DFT results

Crystal	Space group	Theory	Average volume per atom [Å3/atom]	expt.
CsCuO2	Fd-3m, #227	r2SCAN+rVV10	18.2	CsCuO2 (Cmcm): volume 21.59 Å³/atom (diffraction)
CuFe3Sb2O8	R-3m	r2SCAN	12.9	-